Relaxed structures from a DFT study of Bi on Ge's site in GeO2 (P3121)

They can include metastable forms and reference structures, such as a clean host or a free molecule. Learned potentials proposed many of the starting structures, and made any amorphous part.

A periodic cell (BiGe53O108, charge -1), relaxed in r2SCAN with forces of up to 0.23 eV/Å left:
162
Lattice="7.4813 -4.3193 -11.3487 0 8.6387 -11.3487 7.4813 4.3193 11.3487" pbc="T T T"
O 5.797 4.773 -19.46
O 8.062 2.541 -17.492
Ge 6.379 2.395 -17.017
O 5.734 3.957 -16.533
O 8.662 5.618 -15.682
O 6.155 1.331 -15.623
O 3.667 5.616 -15.58
Ge 7.212 0.003 -15.166
Ge 9.708 4.3 -15.16
Ge 4.741 4.3 -15.109
O 8.697 2.951 -14.681
O 6.193 7.295 -14.624
O 11.177 7.314 -14.621
O 8.306 0.372 -13.831
O 10.708 4.681 -13.75
O 5.771 4.67 -13.728
Ge 8.839 1.952 -13.222
Ge 6.385 6.236 -13.222
Ge 11.365 6.229 -13.241
O 8.077 6.035 -12.768
O 5.589 1.624 -12.687
O 3.079 5.976 -12.691
O 7.981 2.868 -11.98
O 5.583 6.922 -11.823
O 10.571 6.914 -11.82
Ge 8.782 -1.342 -11.607
O 8.169 0.283 -11.258
Ge 6.441 2.335 -11.29
Ge 8.887 6.698 -11.349
Ge 3.898 6.753 -11.304
O 5.717 3.9 -10.867
O 3.279 8.322 -10.92
O 10.763 3.91 -10.825
O 13.284 8.196 -10.8
O 8.273 8.267 -10.845
O 8.238 -1.803 -9.974
O 13.596 5.498 -9.953
O 11.14 1.23 -9.95
O 6.291 1.331 -9.864
O 8.708 5.648 -9.941
O 3.748 5.663 -9.917
Ge 7.357 -0.133 -9.59
Bi 1.717 8.824 -9.578
Ge 4.742 4.293 -9.464
Ge 9.738 4.305 -9.446
Ge 7.252 8.602 -9.445
Ge 12.229 8.637 -9.449
O 8.677 2.99 -8.978
O 1.097 6.892 -9.005
O 6.221 7.261 -8.971
O 3.686 2.971 -8.949
O 11.169 7.333 -8.934
O 5.984 -1.065 -8.838
O 8.357 0.3 -8.163
O 5.771 4.634 -8.063
O 10.741 4.687 -8.042
O 3.114 8.924 -7.985
O 8.254 8.963 -8.032
Ge 6.304 -2.245 -7.59
Ge 3.878 1.902 -7.556
Ge 8.862 1.873 -7.619
Ge 6.374 6.208 -7.563
Ge 1.353 6.038 -7.52
Ge 11.353 6.258 -7.546
O 7.991 -2.572 -7.136
O 10.544 1.707 -7.098
O 13.035 6.049 -7.082
O 5.528 1.646 -7.023
O 3.024 5.825 -6.994
O 8.045 5.99 -7.046
O 5.536 10.243 -7.039
O 10.537 -1.706 -6.178
O 3.023 2.592 -6.167
O 8.055 2.563 -6.196
O 13.025 2.603 -6.176
O 5.522 6.91 -6.19
O 5.538 -1.732 -6.081
O 10.531 6.942 -6.14
Ge 8.856 -1.942 -5.725
Ge 1.35 2.335 -5.693
Ge 6.388 2.362 -5.669
Ge 11.347 2.383 -5.687
Ge 3.857 6.653 -5.677
Ge 8.856 6.7 -5.652
Ge 3.86 -1.953 -5.626
O 3.208 -0.39 -5.151
O 8.227 -0.384 -5.2
O 0.716 3.906 -5.217
O 5.775 3.943 -5.185
O 10.737 3.955 -5.177
O 3.261 8.235 -5.19
O 8.224 8.266 -5.157
O 1.166 1.319 -4.256
O 11.175 1.322 -4.279
O 6.223 1.332 -4.238
O 3.736 5.647 -4.229
O 8.691 5.651 -4.24
O 6.182 9.957 -4.233
Ge 7.241 -0.027 -3.78
Ge 12.22 -0.004 -3.783
Ge 4.761 4.295 -3.783
Ge 9.742 4.323 -3.764
Ge 2.211 -0.003 -3.749
Ge 7.228 8.631 -3.742
O 3.727 2.952 -3.316
O 8.696 2.987 -3.295
O 13.61 3.029 -3.307
O 6.196 7.288 -3.264
O 11.209 7.272 -3.256
O 8.674 11.614 -3.233
O 8.266 0.347 -2.387
O 3.219 0.383 -2.357
O 13.246 0.378 -2.39
O 5.767 4.647 -2.37
O 10.753 4.67 -2.358
O 8.239 8.99 -2.342
Ge 3.856 1.944 -1.869
Ge 8.878 1.92 -1.9
Ge 13.843 1.963 -1.921
Ge 6.381 6.219 -1.869
Ge 11.414 6.225 -1.844
Ge 8.899 10.546 -1.84
O 0.577 1.867 -1.45
O 5.514 1.673 -1.353
O 10.556 1.702 -1.411
O 3.028 6.001 -1.38
O 8.057 5.999 -1.379
O 5.556 10.299 -1.399
O 8.045 2.604 -0.501
O 13.043 2.613 -0.483
O 3.03 2.765 -0.532
O 5.541 6.889 -0.472
O 10.555 6.921 -0.465
O 8.03 11.235 -0.454
Ge 6.381 2.359 0.022
Ge 11.364 2.394 0
Ge 3.869 6.644 0.026
Ge 8.885 6.68 0.026
Ge 6.366 10.92 0.043
O 5.764 3.926 0.53
O 10.722 3.948 0.502
O 8.254 8.242 0.54
O 6.23 1.311 1.432
O 11.175 1.301 1.371
O 8.679 5.615 1.421
Ge 4.706 4.228 1.917
Ge 9.722 4.292 1.917
Ge 7.209 8.541 1.937
O 6.168 7.173 2.346
O 3.729 2.843 2.367
O 8.692 2.944 2.389
O 5.685 4.6 3.341
O 10.698 4.658 3.331
O 8.133 8.769 3.43
Ge 3.852 1.8 3.802
Ge 8.867 1.899 3.807
Ge 6.343 6.17 3.787
O 10.538 1.669 4.309
O 8.001 5.881 4.303
O 8.025 2.585 5.198
Ge 6.348 2.342 5.684
O 5.743 3.923 6.17

A periodic cell (BiGe23O48, charge -1), relaxed in r2SCAN with forces of up to 0.41 eV/Å left:
72
Lattice="-4.9875 -8.6387 0 -9.9751 0 0 0 0 -11.3487" pbc="T T T"
Ge -8.555 -6.194 -11.272
Ge -11.112 -2.087 -11.29
O -4.327 -4.462 -11.015
O -6.814 -0.256 -10.955
O -1.595 -0.459 -10.761
O -9.024 -4.632 -10.658
O -11.417 -3.324 -10.094
O -8.738 -7.35 -9.947
O -13.848 -6.928 -9.924
O -6.21 -2.771 -9.926
Ge -5.253 -4.197 -9.533
Ge -7.664 -8.637 -9.448
Bi -8.306 -0.265 -9.414
Ge -10.068 -4.246 -9.25
O -11.127 -5.67 -8.978
O -6.332 -5.482 -8.982
O -3.708 -1.332 -8.962
O -9.321 -2.603 -8.753
O -6.607 -8.183 -8.111
O -4.226 -3.947 -8.106
O -11.826 -8.337 -8.005
Ge -11.11 -6.804 -7.627
Ge -6.089 -6.571 -7.607
Ge -3.6 -2.4 -7.568
O -9.115 -4.731 -7.538
O -4.445 -6.895 -7.069
Ge -8.709 -3.04 -7.133
O -6.98 -2.715 -6.99
O -1.944 -2.629 -7.015
O -9.532 -7.238 -6.93
O -11.893 -5.96 -6.239
O -6.955 -5.963 -6.204
O -4.462 -1.689 -6.201
O -9.433 -1.854 -6.018
Ge -8.695 -6.085 -5.879
Ge -13.539 -6.202 -5.7
Ge -6.125 -1.895 -5.678
Ge -1.171 -1.908 -5.594
O -4.236 -4.642 -5.216
O -6.777 -0.346 -5.169
O -1.742 -0.296 -5.219
O -9.124 -4.519 -5.085
O -13.744 -7.247 -4.28
O -8.728 -7.065 -4.338
O -11.357 -2.975 -4.202
O -6.26 -2.91 -4.239
Ge -7.76 -8.429 -3.86
Ge -5.204 -4.242 -3.791
Ge -12.722 -8.578 -3.744
Ge -10.218 -4.239 -3.72
O -3.79 -1.152 -3.36
O -11.214 -5.624 -3.32
O -6.264 -5.53 -3.255
O -8.794 -1.224 -3.159
O -4.144 -3.811 -2.452
O -11.657 -8.202 -2.388
O -6.725 -8.164 -2.444
O -9.256 -3.87 -2.288
Ge -3.561 -2.22 -1.972
Ge -11.063 -6.627 -1.869
Ge -6.066 -6.632 -1.892
Ge -8.559 -2.33 -1.794
O -1.892 -2.483 -1.484
O -4.374 -6.82 -1.445
O -6.872 -2.586 -1.381
O -9.397 -6.833 -1.345
O -4.375 -1.531 -0.558
O -11.905 -5.829 -0.55
O -6.876 -6.035 -0.445
O -9.399 -1.76 -0.339
Ge -3.602 -6.039 -0.038
Ge -6.045 -1.76 -0.032

A periodic cell (BiGe53O108, charge -1), relaxed in r2SCAN with forces of up to 0.15 eV/Å left:
162
Lattice="7.4813 -4.3193 -11.3487 0 8.6387 -11.3487 7.4813 4.3193 11.3487" pbc="T T T"
O 8.03 2.411 -17.412
Ge 6.328 2.336 -16.962
O 5.736 3.932 -16.526
O 8.671 5.672 -15.65
O 6.099 1.286 -15.562
O 3.683 5.656 -15.63
Ge 7.206 0 -15.076
Ge 4.726 4.335 -15.125
Ge 9.691 4.328 -15.143
O 6.196 7.32 -14.68
O 11.145 7.335 -14.673
O 8.649 3.007 -14.629
O 10.718 4.699 -13.756
O 8.199 0.403 -13.678
O 5.758 4.713 -13.746
Ge 6.386 6.285 -13.261
Ge 11.364 6.266 -13.284
Ge 8.846 1.969 -13.21
O 8.059 6.03 -12.768
O 3.079 6.054 -12.785
O 5.562 1.717 -12.748
O 10.564 6.943 -11.858
O 5.575 7.007 -11.873
O 8.024 2.716 -11.836
Ge 8.844 -1.79 -11.376
Ge 8.888 6.716 -11.367
Ge 3.884 6.825 -11.4
Ge 6.355 2.444 -11.344
O 8.152 -0.206 -10.959
O 5.707 4.017 -10.897
O 10.696 3.953 -10.887
O 3.162 8.342 -10.948
O 8.266 8.289 -10.885
O 13.32 8.13 -10.772
O 13.488 5.292 -10.128
O 11.162 1.331 -9.957
O 8.694 5.673 -9.954
O 3.711 5.769 -9.975
O 8.575 -2.689 -9.917
O 6.157 1.413 -9.924
Ge 7.199 0.054 -9.493
Ge 9.708 4.317 -9.475
Ge 4.698 4.396 -9.497
Ge 12.245 8.588 -9.456
Ge 7.255 8.653 -9.479
Bi 1.763 8.356 -9.355
O 6.116 -1.234 -8.959
O 8.654 2.999 -8.98
O 3.665 3.059 -8.998
O 6.222 7.311 -9.011
O 11.186 7.285 -8.937
O 0.65 6.039 -8.821
O 8.227 0.375 -8.088
O 5.721 4.715 -8.089
O 10.698 4.657 -8.051
O 8.263 8.985 -8.066
O 13.264 9.043 -8.085
O 3.28 8.932 -7.994
Ge 6.351 -2.32 -7.588
Ge 8.86 1.938 -7.58
Ge 3.866 1.987 -7.606
Ge 6.357 6.277 -7.589
Ge 11.347 6.209 -7.549
Ge 1.277 5.58 -7.212
O 8.014 -2.623 -7.085
O 10.528 1.699 -7.085
O 5.536 1.75 -7.096
O 8.015 6.016 -7.057
O 3.004 5.898 -7.027
O 13.016 5.972 -7.041
O 5.537 -1.668 -6.163
O 10.544 -1.671 -6.223
O 3.02 2.635 -6.206
O 8.042 2.638 -6.18
O 13.042 2.652 -6.214
O 10.528 6.926 -6.158
O 5.495 6.992 -6.226
Ge 1.314 2.442 -5.789
Ge 3.862 -1.904 -5.668
Ge 8.885 -1.918 -5.712
Ge 6.363 2.427 -5.695
Ge 11.383 2.402 -5.708
Ge 3.841 6.718 -5.699
Ge 8.851 6.714 -5.666
O 3.199 -0.353 -5.191
O 8.236 -0.352 -5.227
O 5.754 4.003 -5.203
O 10.74 3.967 -5.208
O 3.191 8.273 -5.209
O 8.239 8.29 -5.187
O 0.807 4.004 -5.087
O 6.188 1.357 -4.299
O 11.189 1.361 -4.29
O 1.229 1.461 -4.284
O 8.683 5.652 -4.266
O 6.177 9.995 -4.297
O 3.733 5.717 -4.245
Ge 7.227 0.018 -3.826
Ge 12.213 0.013 -3.807
Ge 2.2 0.092 -3.796
Ge 9.74 4.324 -3.799
Ge 4.765 4.37 -3.782
Ge 7.234 8.688 -3.785
O 3.733 3.033 -3.317
O 8.696 2.994 -3.313
O 13.645 2.979 -3.281
O 6.215 7.339 -3.301
O 11.165 7.33 -3.271
O 13.227 0.344 -2.396
O 3.259 0.426 -2.42
O 8.23 0.375 -2.415
O 5.805 4.713 -2.395
O 10.747 4.686 -2.395
O 8.251 9.069 -2.396
Ge 8.871 1.934 -1.913
Ge 13.878 1.9 -1.902
Ge 3.86 1.991 -1.896
Ge 6.406 6.291 -1.889
Ge 11.364 6.253 -1.882
Ge 8.875 10.631 -1.874
O 5.568 10.373 -1.5
O 0.597 1.742 -1.43
O 5.527 1.715 -1.392
O 10.541 1.677 -1.423
O 3.039 6.03 -1.396
O 8.076 6.109 -1.377
O 8.048 2.635 -0.518
O 13.055 2.551 -0.479
O 3.03 2.772 -0.549
O 10.569 6.906 -0.453
O 5.545 6.968 -0.512
O 8.031 11.182 -0.411
Ge 11.375 2.339 -0.014
Ge 6.375 2.411 -0.012
Ge 3.886 6.712 -0.002
Ge 6.338 10.837 0.025
Ge 8.89 6.739 0.068
O 10.764 3.908 0.484
O 5.749 3.977 0.479
O 8.399 8.3 0.654
O 11.187 1.248 1.359
O 6.229 1.355 1.395
O 8.679 5.591 1.397
Ge 4.711 4.304 1.879
Ge 9.751 4.292 1.88
Ge 7.366 8.715 2.057
O 3.703 2.946 2.335
O 8.721 2.952 2.367
O 6.28 7.298 2.358
O 5.688 4.687 3.284
O 10.769 4.713 3.257
Ge 3.877 1.872 3.737
Ge 6.398 6.231 3.744
O 8.303 8.232 3.745
Ge 8.877 1.917 3.787
O 5.569 1.717 4.239
O 10.556 1.698 4.27
O 7.939 5.707 4.429
O 8.06 2.601 5.192
Ge 6.366 2.409 5.641
O 5.733 3.972 6.138
O 8.637 3.099 8.115

A periodic cell (BiGe23O48, charge -1), relaxed in r2SCAN with forces of up to 0.21 eV/Å left:
72
Lattice="-4.9875 -8.6387 0 -9.9751 0 0 0 0 -11.3487" pbc="T T T"
Ge -11.082 -2.231 -11.241
O -4.284 -4.455 -10.964
O -6.771 -0.221 -10.94
O -9.304 -4.84 -10.798
O -1.658 -0.612 -10.834
O -4.374 -7.221 -10.365
O -8.564 -7.342 -9.983
O -6.327 -2.824 -9.986
O -11.391 -3.357 -9.899
Ge -5.276 -4.148 -9.532
Ge -2.573 -0.039 -9.459
Ge -10.311 -4.659 -9.355
Bi -12.942 -8.414 -9.226
O -6.325 -5.471 -8.997
O -9.076 -1.593 -9.024
O -3.665 -1.303 -8.932
O -11.163 -6.126 -8.807
O -6.517 -8.19 -8.114
O -4.235 -3.901 -8.123
O -9.324 -4.195 -7.959
Ge -5.994 -6.57 -7.66
Ge -8.71 -2.568 -7.621
Ge -3.563 -2.381 -7.543
O -6.249 -0.081 -7.465
Ge -10.845 -7.018 -7.255
O -4.287 -6.791 -7.205
O -7.002 -2.643 -7.172
O -9.121 -6.93 -6.956
O -1.908 -2.682 -7.031
O -6.698 -5.936 -6.163
O -9.388 -1.807 -6.152
O -4.396 -1.69 -6.165
O -11.794 -6.088 -6.064
Ge -6.166 -1.601 -5.983
Ge -13.515 -6.218 -5.68
Ge -8.343 -6.156 -5.58
Ge -11.052 -1.993 -5.631
O -4.107 -4.619 -5.227
O -1.693 -0.404 -5.193
O -9.147 -4.66 -5.135
O -6.707 -0.217 -5.012
O -6.292 -2.78 -4.558
O -13.92 -7.354 -4.386
O -8.607 -7.223 -4.203
O -11.255 -3.048 -4.229
Ge -5.287 -4.08 -4.003
Ge -7.628 -8.618 -3.766
Ge -12.854 -8.612 -3.727
Ge -10.208 -4.381 -3.747
O -6.397 -5.395 -3.504
O -11.261 -5.695 -3.246
O -8.903 -1.317 -3.239
O -3.683 -1.272 -3.248
O -4.367 -3.813 -2.507
O -6.583 -8.126 -2.438
O -9.179 -4.018 -2.36
O -11.943 -8.209 -2.272
Ge -6.109 -6.458 -2.125
Ge -8.599 -2.423 -1.884
Ge -3.616 -2.369 -1.863
Ge -11.179 -6.704 -1.788
O -4.397 -6.51 -1.757
O -6.898 -2.537 -1.466
O -9.501 -7.038 -1.356
O -1.978 -2.77 -1.346
O -6.959 -5.895 -0.67
O -4.434 -1.601 -0.507
O -12 -5.939 -0.424
O -9.43 -1.935 -0.416
Ge -3.784 -6.067 -0.162
Ge -8.553 -6.309 -0.056
Ge -6.137 -1.763 -0.054

A periodic cell (BiGe53O108, atomic moments summing to 0.8 μB), relaxed in r2SCAN:
162
Lattice="7.4813 -4.3193 -11.3487 0 8.6387 -11.3487 7.4813 4.3193 11.3487" pbc="T T T"
O 8.035 2.458 -17.349
Ge 6.324 2.359 -16.956
O 5.722 3.953 -16.54
O 6.102 1.308 -15.556
O 3.714 5.675 -15.606
O 8.691 5.653 -15.618
Ge 7.193 0 -15.109
Ge 4.744 4.337 -15.118
Ge 9.73 4.321 -15.105
O 6.257 7.274 -14.684
O 8.666 3.02 -14.591
O 11.215 7.272 -14.625
O 5.829 4.655 -13.761
O 8.209 0.383 -13.717
O 10.797 4.657 -13.734
Ge 6.533 6.203 -13.31
Ge 8.843 1.947 -13.203
Ge 11.451 6.211 -13.232
O 3.151 5.97 -12.8
O 8.202 5.984 -12.799
O 5.554 1.711 -12.735
O 5.742 6.868 -11.881
O 8.022 2.679 -11.819
O 10.651 6.894 -11.809
Ge 4.045 6.722 -11.468
Ge 8.796 -1.76 -11.403
Ge 8.962 6.683 -11.358
Ge 6.347 2.44 -11.335
O 3.511 8.36 -11.113
O 8.15 -0.189 -10.927
O 5.683 4.004 -10.877
O 8.325 8.25 -10.871
O 10.75 3.888 -10.83
O 13.343 8.181 -10.795
O 8.462 -2.726 -9.964
O 13.598 5.473 -9.964
O 8.727 5.64 -9.954
O 3.735 5.778 -9.988
O 11.144 1.232 -9.927
O 6.132 1.418 -9.908
Ge 7.176 0.071 -9.465
Ge 4.688 4.383 -9.466
Bi 2.095 8.508 -9.537
Ge 7.302 8.605 -9.472
Ge 9.737 4.292 -9.447
Ge 12.283 8.604 -9.447
O 6.126 -1.246 -8.95
O 8.67 2.987 -8.952
O 3.62 3.076 -8.958
O 6.24 7.29 -8.987
O 11.22 7.294 -8.948
O 0.798 6.977 -8.843
O 8.214 0.374 -8.067
O 5.71 4.698 -8.06
O 8.293 8.968 -8.052
O 13.279 9.043 -8.059
O 10.738 4.662 -8.039
O 3.289 8.905 -7.867
Ge 6.391 -2.33 -7.578
Ge 8.852 1.929 -7.55
Ge 3.847 1.986 -7.579
Ge 11.365 6.23 -7.55
Ge 6.362 6.255 -7.563
Ge 1.249 6.014 -7.431
O 8.066 -2.588 -7.088
O 5.52 1.742 -7.085
O 10.52 1.675 -7.058
O 2.978 5.946 -7.082
O 8.024 5.999 -7.048
O 13.034 5.995 -7.042
O 5.578 -1.669 -6.153
O 3.008 2.636 -6.167
O 8.027 2.63 -6.155
O 13.021 2.587 -6.167
O 5.489 6.942 -6.194
O 10.533 6.93 -6.158
O 10.58 -1.685 -6.13
Ge 3.905 -1.916 -5.668
Ge 8.898 -1.926 -5.672
Ge 1.34 2.364 -5.671
Ge 6.349 2.402 -5.674
Ge 11.353 2.36 -5.66
Ge 3.818 6.686 -5.704
Ge 8.861 6.698 -5.661
O 3.233 -0.364 -5.185
O 8.275 -0.346 -5.201
O 0.72 3.935 -5.161
O 10.735 3.935 -5.176
O 5.716 3.964 -5.175
O 3.214 8.251 -5.18
O 8.236 8.265 -5.163
O 1.165 1.312 -4.263
O 6.178 1.322 -4.285
O 11.176 1.293 -4.264
O 8.686 5.643 -4.256
O 3.66 5.651 -4.277
O 6.22 9.972 -4.228
Ge 2.227 -0.003 -3.778
Ge 7.249 0.011 -3.809
Ge 12.235 -0.026 -3.778
Ge 4.699 4.324 -3.776
Ge 9.729 4.312 -3.775
Ge 7.249 8.632 -3.742
O 3.665 2.991 -3.28
O 8.692 2.978 -3.291
O 13.624 2.984 -3.306
O 6.199 7.306 -3.265
O 11.172 7.336 -3.276
O 8.681 11.629 -3.232
O 13.236 0.346 -2.369
O 3.249 0.38 -2.397
O 8.238 0.362 -2.388
O 5.722 4.674 -2.379
O 10.741 4.687 -2.377
O 8.28 8.985 -2.349
Ge 3.849 1.945 -1.865
Ge 8.88 1.922 -1.889
Ge 13.852 1.926 -1.915
Ge 6.37 6.229 -1.877
Ge 11.367 6.257 -1.891
Ge 8.937 10.543 -1.862
O 0.584 1.781 -1.466
O 5.526 1.698 -1.39
O 10.553 1.678 -1.401
O 3.028 5.978 -1.368
O 8.046 5.993 -1.394
O 5.652 10.312 -1.408
O 8.052 2.617 -0.495
O 13.056 2.597 -0.487
O 3.022 2.678 -0.479
O 5.545 6.892 -0.465
O 10.54 6.935 -0.484
O 8.139 11.175 -0.397
Ge 6.383 2.359 0.003
Ge 11.385 2.355 0.003
Ge 3.879 6.63 0.036
Ge 8.873 6.674 0.009
Ge 6.439 10.914 0.057
O 5.745 3.914 0.522
O 10.757 3.919 0.503
O 8.251 8.228 0.551
O 6.249 1.289 1.397
O 11.223 1.267 1.379
O 8.685 5.603 1.4
Ge 4.708 4.223 1.918
Ge 9.743 4.291 1.9
Ge 7.184 8.501 1.933
O 3.715 2.849 2.394
O 8.715 2.954 2.395
O 6.149 7.139 2.352
O 5.688 4.577 3.349
O 10.746 4.718 3.284
O 8.123 8.748 3.423
Ge 8.904 1.901 3.799
Ge 6.342 6.147 3.804
Ge 3.92 1.859 3.853
O 5.608 1.662 4.313
O 10.585 1.693 4.276
O 8.013 5.916 4.307
O 8.096 2.593 5.21
Ge 6.421 2.372 5.705
O 5.786 3.943 6.181

A periodic cell (BiGe23O48, charge +1), relaxed in HSE06 with forces of up to 0.27 eV/Å left:
72
Lattice="-4.9875 -8.6387 0 -9.9751 0 0 0 0 -11.3487" pbc="T T T"
Ge -11.083 -1.998 -11.336
O -6.634 -0.37 -11.015
O -4.312 -4.61 -10.889
O -9.227 -4.754 -10.814
O -1.687 -0.448 -10.81
O -8.717 -7.349 -9.977
O -13.926 -7.162 -10.033
O -11.272 -3.085 -9.98
O -6.251 -2.9 -9.968
Bi -12.763 -8.627 -9.456
Ge -7.677 -8.637 -9.457
Ge -10.248 -4.384 -9.46
Ge -5.261 -4.25 -9.458
O -11.228 -5.74 -8.945
O -6.278 -5.553 -8.937
O -8.931 -1.459 -8.881
O -3.728 -1.286 -8.936
O -6.67 -8.189 -8.107
O -4.239 -3.882 -8.104
O -9.302 -4.017 -8.031
O -11.614 -8.264 -7.898
Ge -6.088 -6.641 -7.581
Ge -3.616 -2.352 -7.565
Ge -11.014 -6.647 -7.47
Ge -8.677 -2.511 -7.457
O -4.418 -6.89 -7.118
O -6.996 -2.603 -7.059
O -9.377 -6.891 -7.001
O -1.983 -2.6 -7.034
O -11.927 -5.997 -6.151
O -6.898 -6.013 -6.17
O -4.5 -1.701 -6.215
O -9.479 -1.784 -6.112
Ge -13.586 -6.264 -5.69
Ge -6.128 -1.953 -5.676
Ge -8.53 -6.232 -5.62
Ge -1.168 -1.967 -5.632
O -4.248 -4.733 -5.186
O -6.758 -0.425 -5.152
O -1.754 -0.407 -5.162
O -9.194 -4.703 -5.131
O -13.761 -7.35 -4.343
O -8.717 -7.303 -4.264
O -11.28 -3.039 -4.271
O -6.252 -3.019 -4.31
Ge -10.216 -4.316 -3.764
Ge -5.229 -4.327 -3.806
Ge -7.75 -0.001 -3.784
Ge -2.736 -0.002 -3.781
O -11.236 -5.626 -3.26
O -6.291 -5.606 -3.301
O -3.733 -1.336 -3.299
O -8.772 -1.292 -3.229
O -11.75 -8.215 -2.414
O -6.741 -8.236 -2.402
O -9.24 -3.908 -2.382
O -4.212 -3.939 -2.436
Ge -11.115 -6.688 -1.891
Ge -6.158 -6.674 -1.936
Ge -8.604 -2.377 -1.879
Ge -3.554 -2.408 -1.942
O -4.492 -6.853 -1.455
O -6.947 -2.642 -1.411
O -1.922 -2.63 -1.393
O -9.489 -6.941 -1.348
O -4.401 -1.751 -0.56
O -11.985 -6.037 -0.508
O -6.972 -6.04 -0.534
O -9.415 -1.751 -0.454
Ge -3.692 -6.118 -0.114
Ge -6.04 -1.989 -0.091
Ge -8.605 -6.286 -0.001

A periodic cell (BiGe23O48, net moment 1 μB), relaxed in HSE06 with forces of up to 0.13 eV/Å left:
72
Lattice="-4.9875 -8.6387 0 -9.9751 0 0 0 0 -11.3487" pbc="T T T"
Ge -11.065 -2.063 -11.302
O -6.627 -0.295 -11.065
O -4.357 -4.515 -10.961
O -9.218 -4.772 -10.774
O -1.644 -0.499 -10.791
O -8.67 -7.362 -9.989
O -4.09 -7.028 -10.04
O -11.309 -3.186 -9.987
O -6.239 -2.82 -9.983
Ge -7.628 -8.637 -9.457
Ge -5.27 -4.186 -9.502
Bi -12.868 -8.617 -9.448
Ge -10.26 -4.453 -9.415
O -11.218 -5.826 -8.93
O -6.32 -5.451 -8.926
O -9.042 -1.594 -8.885
O -3.681 -1.273 -8.922
O -6.623 -8.139 -8.128
O -4.226 -3.867 -8.145
O -9.349 -4.109 -7.961
O -11.594 -8.344 -7.835
Ge -6.069 -6.575 -7.615
Ge -3.614 -2.351 -7.564
Ge -11.01 -6.757 -7.455
Ge -8.715 -2.562 -7.477
O -4.408 -6.835 -7.135
O -7.03 -2.666 -7.052
O -9.351 -6.918 -6.989
O -1.99 -2.61 -7.009
O -6.879 -6.004 -6.176
O -4.524 -1.711 -6.228
O -11.897 -6.021 -6.143
O -9.462 -1.849 -6.076
Ge -13.561 -6.256 -5.701
Ge -6.163 -1.957 -5.711
Ge -8.512 -6.233 -5.63
Ge -1.152 -1.994 -5.613
O -4.219 -4.724 -5.189
O -1.729 -0.425 -5.155
O -9.175 -4.716 -5.104
O -6.77 -0.438 -5.137
O -13.778 -7.36 -4.369
O -8.684 -7.303 -4.267
O -11.278 -3.065 -4.253
O -6.244 -3.009 -4.324
Ge -5.216 -4.307 -3.822
Ge -7.769 -0.002 -3.783
Ge -2.711 -0.003 -3.783
Ge -10.203 -4.336 -3.746
O -6.291 -5.579 -3.321
O -3.7 -1.339 -3.3
O -11.23 -5.635 -3.242
O -8.791 -1.285 -3.204
O -4.195 -3.924 -2.46
O -11.766 -8.202 -2.424
O -6.718 -8.217 -2.41
O -9.212 -3.917 -2.377
Ge -6.144 -6.647 -1.959
Ge -11.153 -6.684 -1.854
Ge -8.581 -2.384 -1.867
Ge -3.539 -2.404 -1.931
O -4.477 -6.786 -1.5
O -6.919 -2.617 -1.419
O -1.907 -2.639 -1.386
O -9.516 -6.934 -1.334
O -6.981 -6.03 -0.562
O -4.382 -1.714 -0.577
O -12.022 -5.978 -0.511
O -9.407 -1.804 -0.438
Ge -3.736 -6.067 -0.099
Ge -6.04 -1.879 -0.102
Ge -8.604 -6.289 -0.002

A periodic cell (BiGe23O48, charge -1), relaxed in HSE06 with forces of up to 0.11 eV/Å left:
72
Lattice="-4.9875 -8.6387 0 -9.9751 0 0 0 0 -11.3487" pbc="T T T"
Ge -8.591 -6.246 -11.327
O -4.306 -4.607 -10.957
O -6.848 -0.379 -10.923
O -9.103 -4.691 -10.778
O -1.707 -0.406 -10.818
O -11.469 -3.231 -10.334
O -8.719 -7.319 -9.962
O -13.91 -7.133 -9.985
O -6.218 -2.895 -10.009
Ge -5.237 -4.246 -9.531
Ge -10.205 -4.15 -9.537
Ge -7.668 -8.592 -9.448
Bi -8.148 -0.269 -9.287
O -6.258 -5.517 -8.926
O -3.683 -1.27 -8.949
O -11.08 -5.446 -8.814
O -9.366 -2.817 -8.75
O -6.576 -8.169 -8.164
O -4.229 -3.872 -8.156
O -11.653 -8.131 -8.115
Ge -10.97 -6.666 -7.557
Ge -6.032 -6.613 -7.581
Ge -3.613 -2.355 -7.596
O -8.772 -4.822 -7.26
Ge -8.661 -3.124 -7.161
O -4.368 -6.884 -7.119
O -7.027 -2.493 -7.126
O -1.994 -2.621 -7.041
O -9.458 -7.165 -6.876
O -4.496 -1.701 -6.251
O -11.868 -5.974 -6.193
O -6.8 -6.149 -6.106
O -9.468 -1.996 -6.089
Ge -8.554 -6.044 -5.829
Ge -13.507 -6.245 -5.72
Ge -6.137 -1.897 -5.742
Ge -11.144 -2.037 -5.616
O -4.202 -4.723 -5.201
O -1.689 -0.451 -5.178
O -6.749 -0.394 -5.147
O -9.042 -4.642 -4.827
O -13.723 -7.321 -4.356
O -8.645 -7.145 -4.378
O -6.276 -3.021 -4.418
O -11.372 -3.127 -4.285
Ge -7.722 -8.493 -3.902
Ge -5.219 -4.28 -3.86
Ge -12.724 -8.618 -3.778
Ge -10.259 -4.322 -3.663
O -3.827 -1.126 -3.389
O -6.254 -5.524 -3.259
O -11.273 -5.651 -3.208
O -8.77 -1.269 -3.227
O -6.716 -8.165 -2.499
O -4.234 -3.769 -2.522
O -11.733 -8.232 -2.398
O -9.433 -3.805 -2.217
Ge -3.666 -2.205 -2.041
Ge -6.11 -6.643 -1.94
Ge -11.126 -6.705 -1.834
Ge -8.643 -2.313 -1.834
O -2.003 -2.37 -1.587
O -4.452 -6.829 -1.455
O -6.995 -2.614 -1.39
O -9.478 -6.9 -1.329
O -4.494 -1.607 -0.628
O -6.956 -6.059 -0.531
O -11.972 -6.013 -0.486
O -9.494 -1.662 -0.444
Ge -6.123 -1.855 -0.069
Ge -1.217 -1.944 -0.107
Ge -3.668 -6.178 -0.03
